{"compound": "NaNbO2", "space_group": "P63/mmc", "method": "r²SCAN", "mean atomic volume [Å3/atom]": 10.9, "expt.": "volume 11.01 Å³/atom (diffraction)"}
{"compound": "Be₅Co₃", "space_group": "Im3̄m", "method": "r²SCAN", "mean atomic volume [Å3/atom]": 8.3}
{"compound": "MgZr2O5", "space_group": "Cmcm", "method": "GGA-PBEsol", "mean atomic volume [Å3/atom]": 13.4}
{"compound": "D022 Al₃Ti", "space_group": "I4/mmm", "method": "r²SCAN", "mean atomic volume [Å3/atom]": 15.7}
{"compound": "CuZr₅₄", "space_group": "C2/m", "system": "NM calculation", "method": "r²SCAN", "mean atomic volume [Å3/atom]": 23.3}
{"compound": "Na2PdP2O7", "space_group": "C2/c", "method": "r²SCAN+rVV10", "mean atomic volume [Å3/atom]": 12.5, "expt.": "volume 12.96 Å³/atom (diffraction)"}
{"compound": "Sn₃Rb₂O₇", "space_group": "Pnma", "method": "r²SCAN+rVV10", "mean atomic volume [Å3/atom]": 14.6}
{"compound": "Sc₂Sr₃O₆", "space_group": "I4/mmm", "method": "r²SCAN", "mean atomic volume [Å3/atom]": 15.0}
{"compound": "SrLa4Pt4H", "space_group": "P212121", "system": "no spin", "method": "r²SCAN", "mean atomic volume [Å3/atom]": 24.3}
{"compound": "LuSc(BO3)2", "space_group": "R-3", "method": "HSE", "mean atomic volume [Å3/atom]": 10.7}
{"compound": "MoK₂F₅", "space_group": "C2/c", "method": "r²SCAN+rVV10", "mean atomic volume [Å3/atom]": 17.1}
{"compound": "GaNaCl₄", "space_group": "P2₁2₁2₁", "method": "r²SCAN+rVV10", "mean atomic volume [Å3/atom]": 24.8}
{"compound": "V₁₅TaZr₈O₅₆", "space_group": "R3", "method": "r²SCAN", "mean atomic volume [Å3/atom]": 17.8}
{"compound": "Ti₄SiC₃ MAX phase", "system": "NM calculation", "method": "r²SCAN", "mean atomic volume [Å3/atom]": 11.6}
{"compound": "Os₂Th₅", "space_group": "C2/c", "method": "r²SCAN+rVV10", "mean atomic volume [Å3/atom]": 27.9}
{"compound": "Pt₃Y₇", "space_group": "P6₃mc", "method": "r²SCAN", "mean atomic volume [Å3/atom]": 26.9}
{"compound": "Sr₃SbBO₃", "space_group": "P6₃/mmc", "method": "HSE", "mean atomic volume [Å3/atom]": 21.1}
{"compound": "LaNiRhGa2", "space_group": "P4/nmm", "method": "r²SCAN", "mean atomic volume [Å3/atom]": 17.9}
{"compound": "CaP", "space_group": "P6̄2m", "method": "r²SCAN", "mean atomic volume [Å3/atom]": 24.1}
{"compound": "NbTi₃N₄", "space_group": "Pm3̄m", "method": "r²SCAN", "mean atomic volume [Å3/atom]": 9.8}
{"compound": "TlTa2S4", "space_group": "P-6m2", "method": "r²SCAN+rVV10", "mean atomic volume [Å3/atom]": 22.1}
{"compound": "TlCsO₂", "space_group": "P6₃/mmc", "method": "r²SCAN", "mean atomic volume [Å3/atom]": 18.2}
{"compound": "Ga₃SiCN₃", "space_group": "Pm", "method": "r²SCAN+rVV10", "mean atomic volume [Å3/atom]": 11.0}
{"compound": "GaCo₄Y₄", "space_group": "C2/m", "method": "r²SCAN", "mean atomic volume [Å3/atom]": 19.6}
{"compound": "wurtzite InAs", "method": "r²SCANh", "mean atomic volume [Å3/atom]": 28.2, "expt.": "InAs (F-43m): volume 27.79 Å³/atom (diffraction)"}
{"compound": "Ga₄MgLa", "space_group": "P6/mmm", "method": "r²SCAN", "mean atomic volume [Å3/atom]": 20.4}
{"compound": "zinc blende PbTe", "space_group": "F4̄3m", "method": "HSEsol", "mean atomic volume [Å3/atom]": 46.7, "expt.": "PbTe (Fm-3m): volume 33.61 Å³/atom (298 K, diffraction)"}
{"compound": "Mg₂BaP₂", "space_group": "P3̄m1", "method": "HSE", "mean atomic volume [Å3/atom]": 25.0}
{"compound": "Sc2Mg2Zr", "space_group": "I4/mmm", "method": "r²SCAN", "mean atomic volume [Å3/atom]": 23.5}
{"compound": "InPd₃Zr₈", "space_group": "P4/mmm", "method": "r²SCAN", "mean atomic volume [Å3/atom]": 20.7}
{"compound": "TiCdLi₂O₄", "space_group": "I4̄2m", "method": "HSE", "mean atomic volume [Å3/atom]": 12.0}
{"compound": "Bi15Sc16TcO48", "space_group": "R3", "method": "r²SCAN", "mean atomic volume [Å3/atom]": 13.6}